Computed values

Compound, Space group, System, Theory, Remark, Result, measured
trigonal Ti6NO, P-31c, "neutral oxygen vacancy, cell size N_atoms = 64", HSE12s, -, D(E) averaged from about 0.4 eV below to about 0.4 eV above EF 0.392 states/eV per atom, -
tetragonal BaCu6As2, P4/mmm, -, DFT-PBEsol, -, D(E) averaged from about 0.4 eV below to about 0.4 eV above EF 0.313 states/eV per atom, -
rhombohedral LaCuO3, R-3c, "phosphorus-for-copper substitution, 1 of 8 replaced", DFT-HSE06, "doubtful: the cells may differ in a second way, such as a distortion that only some of them made, so their differences needn't come from the stated change", D(E) averaged from about 0.4 eV below to about 0.4 eV above EF 0.064 states/eV per atom, -
tetragonal Y2Ru3CoSi4, P-4m2, "neutral yttrium self-interstitial, cell size N_atoms = 30", r2SCAN+rVV10, -, D(E) averaged from about 0.4 eV below to about 0.4 eV above EF 0.416 states/eV per atom, -
monoclinic Hf2WTiO8, C2, -, DFT-r2SCAN, doubtful: the cell's symmetry or starting geometry may have kept it from a lower structure, D(E) averaged from about 0.4 eV below to about 0.4 eV above EF 0.291 states/eV per atom; spin polarization near the Fermi level 83.77 %; largest single-site spin moment (m_max) 0.882 Bohr magnetons, -
rhombohedral GaBSb2, R3m, "tin-for-gallium substitution, 14.3% Sn doping", DFT (LDA), -, D(E) averaged from about 0.4 eV below to about 0.4 eV above EF 0.219 states/eV per atom, -
orthorhombic Au2Ag, Pnma, "neutral silver-on-gold antisite (site 2 of 2), cell size N_atoms = 24", DFT (LDA), -, D(E) averaged from about 0.4 eV below to about 0.4 eV above EF 0.267 states/eV per atom, -
Rh2Cu, P-3m1, "neutral Cu vacancy, 27-atom cell", HSE12s, -, D(E) averaged from about 0.4 eV below to about 0.4 eV above EF 0.840 states/eV per atom, -
trigonal Zr2TiSe3Te3, P3m1, -, HSE06+D3(BJ), doubtful, D(E) averaged from about 0.4 eV below to about 0.4 eV above EF 0.190 states/eV per atom, -
A15 Nb3Si, Pm-3n, "Ge substituting for Si, 1 in 8", DFT-PBEsol, -, D(E) averaged from about 0.4 eV below to about 0.4 eV above EF 1.070 states/eV per atom, -
Pt2Zn3Ge2, P63/mmc, -, DFT-r2SCAN, -, D(E) averaged from about 0.4 eV below to about 0.4 eV above EF 0.267 states/eV per atom, -
Ag9Zn2Ga, P4/mmm, "In substituting for Zn, 1 in 4", HISS, -, D(E) averaged from about 0.4 eV below to about 0.4 eV above EF 0.245 states/eV per atom, -
mitrofanovite Pt3Te4, -, -, r2SCAN+SOC, -, D(E) averaged from about 0.4 eV below to about 0.4 eV above EF 0.331 states/eV per atom, -
trigonal Nb4VC2N3, P3m1, "neutral carbon vacancy (next to 3 Nb and 3 V), cell size N_atoms = 40", DFT-PBEsol, -, D(E) averaged from about 0.4 eV below to about 0.4 eV above EF 0.459 states/eV per atom, -
La3Pt2CuIn3, P-62m, -, HSE12s, -, D(E) averaged from about 0.4 eV below to about 0.4 eV above EF 0.500 states/eV per atom, -
hP16-tungsten triboride, -, -, DFT-r2SCAN, -, D(E) averaged from about 0.4 eV below to about 0.4 eV above EF 0.084 states/eV per atom, -
NiNb2S4Se2, -, "Te substituting for S (next to 3 Nb) in a sheet, 1 in 12", r2SCAN+SOC, -, D(E) averaged from about 0.4 eV below to about 0.4 eV above EF 0.192 states/eV per atom, -
tetragonal YMn2Ge2, I4/mmm, -, DFT-r2SCAN, -, D(E) averaged from about 0.4 eV below to about 0.4 eV above EF 0.487 states/eV per atom; spin polarization near the Fermi level -41.94 %; largest single-site spin moment (m_max) 3.813 Bohr magnetons, "ordered moment = 2.23 μB (for Mn, 2 K, neutron powder diffraction)"
orthorhombic Sc2Si3, Fdd2, "lutetium-for-scandium substitution, 1 of 12 replaced", r2SCAN+SOC, -, D(E) averaged from about 0.4 eV below to about 0.4 eV above EF 0.356 states/eV per atom, -
cubic VRh3, Pm-3m, "chromium-for-rhodium substitution, 1 of 24 replaced", r2SCAN+rVV10, -, D(E) averaged from about 0.4 eV below to about 0.4 eV above EF 0.680 states/eV per atom; spin polarization near the Fermi level -5.52 %; net μ_spin per cell 1.788 Bohr magnetons; largest single-site spin moment (m_max) 2.543 Bohr magnetons, -
Pt3Cu5, Cmmm, -, DFT-HSE06, -, D(E) averaged from about 0.4 eV below to about 0.4 eV above EF 0.361 states/eV per atom, -
Pu2Ir3Rh3B4, P6/mmm, "neutral B vacancy (next to 6 Ir), 24-atom cell", PBEsol+SOC, -, D(E) averaged from about 0.4 eV below to about 0.4 eV above EF 0.865 states/eV per atom; net μ_spin per cell 18.6 Bohr magnetons; largest single-site spin moment (m_max) 4.732 Bohr magnetons; maximum absolute site-resolved orbital moment m_orb 3.139 Bohr magnetons, -
orthorhombic La2CuGa4Al3, C222, -, DFT (LDA), -, D(E) averaged from about 0.4 eV below to about 0.4 eV above EF 0.298 states/eV per atom, -
trigonal Ta2NbV2N5, P3m1, -, DFT (LDA), -, D(E) averaged from about 0.4 eV below to about 0.4 eV above EF 0.173 states/eV per atom, -